| Compound | Space group | Case | expt. | Functional | Remark | Result |
|---|---|---|---|---|---|---|
| trigonal In$_{2}$AlN$_{3}$ (indium aluminum nitride) | P3m1, no. 156 | +2% (10-10) biaxial strain | - | WC | doubtful: so small a gap may close between the k-points | theoretical band gap 0.08 eV |
| Ge4SSe3 | Pm | -2% biaxial strain in the (001) plane | - | rev-vdW-DF2 | - | longest distance from Ge to its first shell of neighbours 2.605 Å; strain normal to the (001) plane 0.667 % |
| monoclinic TiPt$_{2}$NiSi$_{4}$ (titanium platinum nickel silicide) | Pm, no. 6 | - | - | DFT-PBE | - | lattice constant a 5.511 Å; lattice constant b 3.507 Å; lattice constant c 6.124 Å; density 8.546 g/cm³; mean distance to the nearest neighbour 2.428 Å; β of the conventional cell 90.82 ° |
| rhombohedral AlBAs$_{2}$ | R3m, no. 160 | - | - | DFT (LDA) | - | shear modulus (Hill average) 61.68 GPa; Young's modulus (Hill average) 151.9 GPa; elastic constant C11 172.7 GPa; elastic constant C12 44.61 GPa; elastic constant C13 46.48 GPa |
| trigonal platinum dibismuthide | P31m, no. 157 | - | PtBi2 (Pa-3): volume 25.09 Å³/atom (diffraction) | DFT-PBEsol | - | volume 25.5 Å³ per atom |
| trigonal MgCdSe$_{2}$ (magnesium cadmium selenide) | P3m1, no. 156 | ordering with P3m1 symmetry, 38% of pairs unlike | - | DFT-PBEsol | doubtful: it includes the strain energy of another functional's geometry | formation energy -0.86 eV per atom |
| PtPb3P2 | P1 | - | - | DFT-PBE | - | density of states within about 0.4 eV of the Fermi level 0.393 states/eV per atom |
| tetragonal Ti-Mo-Ru-Co compound TiMoRu$_{3}$Co$_{3}$ | P-4m2, no. 115 | - | - | DFT-PBE | - | theoretical band gap 0.00 eV |